First-principles data

linear response in r2SCAN run on AgAuZn2 (space group Fm-3m) finished: electron-phonon coupling λ = 0.45
r2SCANh run on tetragonal lead(II) tungstate (remark: without LO-TO splitting) finished: highest zone-center phonon frequency = 936 cm⁻¹ [measured: highest zone-centre phonon = 906 cm⁻¹ (scheelite, 300 K, Raman scattering)]
DFT (PBEsol) run on Y-Cu compound YCu2 (space group Imma, orthorhombic) finished: shear modulus = 23 GPa, Young's modulus = 63 GPa
r2SCAN+rVV10 run on Pd2P3S (space group P21), (001) surface finished: work function = 5.31 eV
r2SCAN+U+rVV10 run on nickel gallium aluminum oxide (NiGaAlO4) (space group Imma, orthorhombic) finished: density = 5.38 g/cm³, energy above competing phases = 24 meV/atom
r2SCAN+rVV10 run on Pb-Sn compound Pb3Sn (space group P4/mmm, tetragonal) finished: formation energy = 0.05 eV per atom
r2SCANh run on bismuth titanium oxide (Bi10Ti12O39) (space group P1, triclinic) finished: calculated least direct gap = 2.54 eV, density = 6.69 g/cm³
HSE06 hybrid DFT run on strontium chromate (space group I41/a, tetragonal), temperature: 300 finished: lattice thermal conductivity in HSE06 at 300 K in the best direction = 2.37 W/(m K), mean lattice thermal conductivity with one isotope of each element at 300 K by the Boltzmann equation in HSE06 = 2.15 W/(m K), share of the heat-carrying phonons' scattering that is by four-phonon collisions at 300 K by the Boltzmann equation in HSE06 = 16.4 %, free path beyond which half of the heat is carried at 300 K by the Boltzmann equation in HSE06 = 4.3 nm, lattice thermal conductivity along a at 300 K by the Boltzmann equation in HSE06 = 2.37 W/(m K), lattice thermal conductivity along b at 300 K by the Boltzmann equation in HSE06 = 2.37 W/(m K)
r2SCAN, with a core hole run on rubidium scandium telluride (Rb3ScTe3) (space group C2/m, monoclinic), element: Te finished: mean Te 3d5/2 binding energy with a core hole = 571.31 eV, range of the Te 3d5/2 binding energies over the sites = 0.48 eV
r2SCAN meta-GGA run on ruthenium iridium oxide (RuIr2O6) (space group P42/mnm, tetragonal) finished: largest atomic moment = 0.55 μB, magnetisation = 0.03 T, size of the spin polarisation at Fermi level = 3 %, lead of parallel spins over the best other order = 11 meV per magnetic atom
strained cells' levels (r2SCAN, without spin-orbit coupling) run on SnGeTe2 (space group R3m, rhombohedral) finished: holes' deformation potential = 3.3 eV
r2SCAN+U+rVV10 run on Fe6CO2F18 (space group P-3m1, trigonal) finished: calculated band gap = 3.22 eV
linear response in r2SCAN run on aluminum sulfide (Al3S4) (space group Fd-3m, cubic), spin-orbit: if heavy finished: electron-phonon coupling λ = 0.41
r2SCAN meta-GGA run on HfGeS3 (space group Pnma) finished: formation energy = -1.20 eV per atom
r2SCAN+rVV10 run on Na-Mg-Sn compound Na2MgSn (space group P63/mmc, hexagonal) finished: density = 2.88 g/cm³, energy above competing phases = -35 meV/atom, cohesive energy = 2.17 eV/atom
r2SCANh run on bismuth pyrotitanate (space group P31, trigonal) finished: volume = 12.9 Å³ per atom
HSE06 hybrid DFT run on RhIr2 (space group C2/m) finished: net magnetic moment = 0.00 μB per atom
r2SCAN+rVV10 run on magnesium tin phosphide (MgSnP2) (space group P-4m2, tetragonal) finished: density = 3.45 g/cm³, energy above competing phases = 18 meV/atom, cohesive energy = 3.48 eV/atom
PBEsol, with HSE06's band energies run on CuBS2 (space group I-42d), carriers: electrons finished: electron mobility from full matrix elements, along the best axis = 940 cm²/(V s), electron mobility in the basal plane, where the crystal is tetragonal, trigonal or hexagonal = 940 cm²/(V s), electron mobility along c, where the crystal is tetragonal, trigonal or hexagonal = 530 cm²/(V s), weighted electron mobility, the mobility times the density-of-states mass to the power 3/2 = 230 cm²/(V s), momentum relaxation time of electrons = 200 fs, size of the Seebeck coefficient with 10¹⁸ electrons per cm³, by that model = 340 μV/K
r2SCAN meta-GGA run on tin antimonide (Sn5Sb6) (space group R-3m, rhombohedral) finished: shear modulus = 17 GPa, Young's modulus = 46 GPa
phonons alone in PBEsol, at 300 K, with spin-orbit coupling run on Sc2TcCu (space group Fm-3m) finished: phonon-limited resistivity at 300 K, with spin-orbit coupling = 12.66 μΩ cm, mean free path of electrons at 300 K, with spin-orbit coupling = 10.8 nm
r2SCAN+U run on nickel palladium oxide (NiPdO2) (space group Pmna, orthorhombic) finished: shear modulus = 41 GPa, Young's modulus = 113 GPa
an optimally tuned hybrid (PBE-based) run on silver scandium oxide (AgScO2) (space group Pna21, orthorhombic) finished: tuned share of exact exchange at short range = 39.5 %, spread of the Wannier function that it's tuned on = 0.76 Å²
r2SCAN meta-GGA run on lithium strontium aluminum antimonide (LiSrAlSb2) (space group P3m1, trigonal), (11-20) surface plane finished: surface energy = 0.49 J/m²